formula & space group & case & method & remark & result & measured \\
\hline
BiIn$_{2}$CuSe$_{2}$ & No. 119 & - & DFT (LDA) & - & formation energy -0.2 eV per atom & - \\
Al$_{5}$Ir$_{3}$Co$_{3}$Ge & No. 35 & - & DFT-PBEsol & - & volume 12 Å³ per atom & - \\
CI3F3Si & C2/m & - & vdW-DF-C09 & - & theoretical band gap 3.0 eV & - \\
Ga$_{2}$MgAg$_{2}$Y$_{2}$ & No. 1 & atomic ordering with P1 symmetry & DFT (LDA) & doubtful: it includes the strain energy of another functional's geometry & formation energy -0.4 eV per atom & - \\
Al$_{2}$Ga$_{5}$As$_{5}$Sb$_{2}$ & No. 160 & uniaxially strained by +3% along [0001] & DFT-r2SCAN & - & theoretical band gap 0.0 eV & - \\
Hg$_{2}$PtPd$_{2}$O$_{8}$ & No. 12 & - & WC & - & volume 13 Å³ per atom & - \\
PtFe$_{2}$Ti$_{3}$ & No. 123 & - & OFR2 & - & density of states within about 0.2 eV of the Fermi level 0.620 states/eV per atom & - \\
NbV$_{2}$TiO$_{8}$ & No. 10 & at 7.5 GPa & DFT-r2SCAN & - & lattice constant a 4.567 Å; lattice constant b 2.960 Å; lattice constant c 9.126 Å; density 4.989 g/cm³; mean distance to the nearest neighbour 1.928 Å; shortest distance from O to its first shell of neighbours 1.881 Å & - \\
MnIr & No. 123 & biaxially strained by +1% in the (001) plane & DFT-r2SCAN & - & density of states within about 0.4 eV of the Fermi level 1.105 states/eV per atom; largest spin moment on one atom 3.512 μB; orbital moment of the most magnetic element 0.074 μB; energy relative to the unstrained cell 2.069 meV/atom; mean in-plane stress, positive in tension 2.187 GPa & - \\
wurtzite mercury telluride & - & - & DFT-PBEsol & - & energy relative to the P63/mmc structure -141.4 meV/atom & - \\
CoAg$_{2}$GeSe$_{4}$ & No. 31 & 90° spin spiral & DFT-r2SCAN & - & largest spin moment on one atom 2.333 μB; energy relative to the parallel start -6.450 meV per Co atom & - \\
FeCo$_{3}$ & No. 194 & - & AM05 & - & density of states within about 0.2 eV of the Fermi level 1.078 states/eV per atom; spin polarisation near the Fermi level -62.55 %; largest spin moment on one atom 2.456 μB & - \\
Pt$_{3}$V & No. 221 & biaxially strained by +1% in the (001) plane & LDA (VWN) & doubtful & mean Fermi velocity 2.456 10⁵ m/s & - \\
SnSc$_{6}$Te$_{4}$S & No. 12 & - & r2SCAN+rVV10 & - & formation energy -1.4 eV per atom & - \\
alpha-carbon tetrafluoride & - & at 1.5 GPa & HSE06+D3 & doubtful: two programs disagree under rVV10 & volume 12 Å³ per atom & CF4 (C2/c) at ambient pressure: volume 13.32 Å³/atom (diffraction) \\
GeSe & Pmma & on the lattice of GeS & mBEEF & - & density of states within about 0.2 eV of the Fermi level 0.053 states/eV per atom & - \\
2H-molybdenum ditelluride & - & - & DD-r2SCANH & - & theoretical smallest direct gap 1.310 eV & smallest direct gap 1.03 eV (room-temperature photoluminescence) \\
SNF$_{3}$ & No. 62 & at 2 GPa & rev-vdW-DF2 & - & mean electron effective mass 0.81 electron masses & - \\
PbZnCu$_{2}$S$_{4}$ & No. 121 & - & PET-OMat-S (machine-learned potential) & - & formation energy -0.4 eV per atom & - \\
CrBaS$_{2}$ & No. 129 & biaxially strained by +1.5% in the (001) plane & DFT-PBEsol & - & lattice constant a 4.602 Å; lattice constant c 8.890 Å; density 4.471 g/cm³; mean distance to the nearest neighbour 2.542 Å; shortest distance from Cr to its first shell of neighbours 2.345 Å; longest distance from Cr to its first shell of neighbours 2.422 Å & - \\
PdTa$_{3}$ & No. 65 & at 8 GPa & DFT-r2SCAN & - & density of states within about 0.2 eV of the Fermi level 0.894 states/eV per atom; mean Fermi velocity 4.256 10⁵ m/s; shear modulus (Hill average) 67.95 GPa; Young's modulus (Hill average) 186.3 GPa; Poisson's ratio (Hill average) 0.371; longitudinal speed of sound in a polycrystal 4.498 km/s & - \\
Ta$_{3}$V$_{2}$Si$_{4}$ & No. 14 & - & PET-OMat-S (machine-learned potential) & without LO-TO splitting & highest zone-center phonon frequency 495 cm⁻¹ & - \\
C$_{7}$H$_{3}$ClN$_{2}$O$_{2}$ & No. 2 & uniaxially strained by -0.8% along [010] & HSE06+D3 & - & volume 13 Å³ per atom & unstrained C7H3ClN2O2 (P-1): volume 12.91 Å³/atom (294 K, diffraction) \\
MgAs$_{2}$O$_{6}$ & No. 162 & - & DFT-PBEsol & - & bulk modulus 144 GPa & - \\
CaSr$_{2}$BaSb$_{2}$O & No. 107 & - & DFT-r2SCAN & - & formation energy -1.8 eV per atom & - \\
Sn2CdTe3 & C2/c & - & DFT-PBEsol & - & volume 29 Å³ per atom & - \\
NiCu2 & Cmmm & on the lattice of NiAu2 & SCAN+rVV10 & - & density of states within about 0.2 eV of the Fermi level 1.126 states/eV per atom & - \\
InCuCo$_{4}$ & No. 216 & moments aligned in the same direction & DFT-r2SCAN & - & density of states within about 0.2 eV of the Fermi level 0.925 states/eV per atom; spin polarisation near the Fermi level -56.51 %; largest spin moment on one atom 1.918 μB & - \\
W6PtAl & Pm-3 & - & BLYP & doubtful & density of states within about 0.2 eV of the Fermi level 0.402 states/eV per atom & - \\
BiInK$_{2}$Cl$_{6}$ & No. 146 & - & mBJ & - & hole mass (harmonic mean over directions) 0.588 m_e & - \\
InPdCaGe & No. 160 & - & PET-MAD-S 1.6 (machine-learned potential) & - & shear modulus (Hill average) 17.24 GPa; Young's modulus (Hill average) 47.01 GPa; elastic constant C11 103.5 GPa; elastic constant C12 76.07 GPa; elastic constant C13 35.86 GPa; elastic constant C33 60.12 GPa & - \\
AlRb$_{2}$F$_{6}$ & No. 164 & at 15 GPa & DFT-PBEsol & - & density of states within about 0.2 eV of the Fermi level 1.423 states/eV per atom; shear modulus (Hill average) 23.31 GPa; Young's modulus (Hill average) 64.98 GPa; elastic constant C11 140.3 GPa; elastic constant C12 86.99 GPa; elastic constant C13 82.80 GPa & - \\